Computed values

rVV10 run on trigonal Hf₂PtS₃Se₃ (P3m1, no. 156) finished: volume per atom = 22.9 A^3/atom
r2SCAN meta-GGA run on ThSi2-type YSi2 (I41/amd), +3% uniaxial strain along [100] (remark: without LO-TO splitting) finished: highest optical phonon frequency at Γ = 430 1/cm
DFT (PBEsol) run on monoclinic HgBeZn₂S₂Se₂ (P2, no. 3), +4.5% shear strain between [001] and [010] finished: calculated min. direct gap = 1.058 eV
HISS+SOC run on rhombohedral CaMgBiBr (R-3m, no. 166) finished: calculated min. direct gap = 1.669 eV
HSE06 hybrid DFT run on rhombohedral ordered AlAs₀.₅Sb₀.₅ (R3m, no. 160) finished: calculated min. direct gap = 1.125 eV
HISS run on hexagonal ordered CaCuSi₀.₅Ge₀.₅ (P-6m2, no. 187) (remark: doubtful: it relaxed to a cell whose proportions differ from the given one's by over 8%) finished: calculated Eg = 0.00 eV
RPA@r²SCAN run on trigonal SrNiSeO₆ (P312, no. 149) finished: formation enthalpy = -1.43 eV atom⁻¹
DFT (PBEsol) run on monoclinic Nb₂Cu (P2₁/m, no. 11) finished: frequency of the lowest Γ-point optical mode (negative values denote imaginary frequencies) = 90.43 1/cm
r2SCAN meta-GGA run on tetragonal InNbO₃ (P4mm, no. 99) (remark: doubtful: it relaxed to a cell whose proportions differ from the given one's by over 8%) finished: formation enthalpy = -2.25 eV atom⁻¹
DFT-LDA run on AgTl2TaO4 (Cm) finished: calculated min. direct gap = 2.366 eV
MACE-MPA-0+D3(BJ) (machine-learned potential) run on monoclinic InAlS₃ (C2/m, no. 12) finished: formation enthalpy = -0.82 eV atom⁻¹
DFT-LDA run on orthorhombic barium dioxide (Immm, no. 71) finished: static dielectric constant = 11.7; vs expt.: BaO2 (I4/mmm): static permittivity = 10.7 (298 K, at 2 MHz)
MACE-MPA-0 (machine-learned potential) run on trigonal lanthanum oxytelluride (P-3m1, no. 164) finished: Hill shear modulus = 36.59 GPa, E_VRH = 93.53 GPa, second-order elastic constant C11 = 109.8 GPa, second-order elastic constant C12 = 47.66 GPa, second-order elastic constant C13 = 49.39 GPa, second-order elastic constant C33 = 120.7 GPa
r²SCAN+D3(BJ) run on rhombohedral ordered InSe₀.₇₅S₀.₂₅ (R3m, no. 160), at 1 GPa finished: cell parameter a = 3.958 angstrom, cell length c = 49.12 angstrom, theoretical density = 5.444 g/cm3, average distance from each atom to its closest neighbor = 2.602 angstrom, shortest S nearest-neighbour distance = 2.539 angstrom, maximum distance from S to its first-shell neighbors = 2.539 angstrom
HSE06 hybrid DFT run on rhombohedral ordered In₀.₂₅Al₀.₇₅P₀.₇₅Sb₀.₂₅ (R3m, no. 160) finished: volume per atom = 23.8 A^3/atom
DFT (PBEsol) run on tetragonal Au₂AgZn (P4mm, no. 99) (remark: without LO-TO splitting) finished: highest optical phonon frequency at Γ = 178 1/cm
vdW-DF run on trigonal MgHg₂O₃ (P3m1, no. 156) finished: formation enthalpy = -1.22 eV atom⁻¹
DFT (PBEsol) run on Hg2Zn3S2Te3 (Imm2), -2% uniaxial strain along [100] finished: strain energy = 2.018 meV per atom, σ_uniaxial (tensile > 0) = -1.203 GPa
r2SCAN meta-GGA run on tetragonal CuAuSn (I4/mmm, no. 139), +1% biaxial strain in the (001) plane finished: cell parameter a = 4.161 angstrom, cell length c = 12.65 angstrom, theoretical density = 11.51 g/cm3, average distance from each atom to its closest neighbor = 2.683 angstrom, shortest Cu nearest-neighbour distance = 2.653 angstrom, maximum distance from Cu to its first-shell neighbors = 2.942 angstrom
HSE06 hybrid DFT run on tetragonal SrHfPd₂Al (I-4m2, no. 119) finished: frequency of the lowest Γ-point optical mode (negative values denote imaginary frequencies) = 96.88 1/cm
DFT (PBEsol) run on orthorhombic Ti₂Mo₂C₃N (Cmmm, no. 65) finished: bulk modulus B = 302 GPa
DFT-LDA run on rhombohedral Ge₂O₃ (R-3, no. 148) finished: average electron effective mass = 1.28 m0
HISS run on monoclinic ordered MgGeP₁.₅As₀.₅ (C2, no. 5) finished: transverse sound velocity vt of the polycrystalline aggregate = 3.321 km/s, elastic Debye temperature θD = 391.4 K
r2SCAN meta-GGA run on orthorhombic MoIr₅ (Cmmm, no. 65), at 8 GPa finished: average DOS within approximately ±0.2 eV of the Fermi level = 0.664 states/eV per atom
PBEsol+U run on trigonal SrFe₂O₆ (P-31m, no. 162) (remark: not the ground state) finished: magnetic moment per atom = 0.67 Bohr magnetons per atom
DFT (PBEsol) run on monoclinic InGaSSe₂ (Cc, no. 9), -0.5% biaxial strain in the (010) plane (remark: without LO-TO splitting) finished: highest optical phonon frequency at Γ = 370 1/cm
r2SCAN meta-GGA run on tetragonal barium molybdate(VI) (I4₁/amd, no. 141) (remark: doubtful) finished: phonon thermal conductivity along the c-axis at 300 K = 4.110 W/m-K
HSE03 run on Ca3GeO (Imma), +1.5% biaxial strain in the (001) plane finished: calculated Eg = 0.46 eV; vs expt.: unstrained Ca3GeO (Imma): band gap = 0.8 eV (powder, diffuse reflectance)
MACE-MPA-0 (machine-learned potential) run on orthorhombic ReCoB₂ (Amm2, no. 38) (remark: without LO-TO splitting) finished: highest optical phonon frequency at Γ = 585 1/cm
HSE06 hybrid DFT run on orthorhombic Ta₂NbWRu₂ (Cmmm, no. 65), +1.5% uniaxial strain along [001] finished: frequency of the lowest Γ-point optical mode (negative values denote imaginary frequencies) = 99.23 1/cm
PET-OMAD-S (machine-learned potential) run on tetragonal BeGaAlSe₄ (I-4, no. 82) finished: frequency of the lowest Γ-point optical mode (negative values denote imaginary frequencies) = 88.99 1/cm
PBE0 run on BaPb2S3 (P-3m1) finished: calculated min. direct gap = 2.365 eV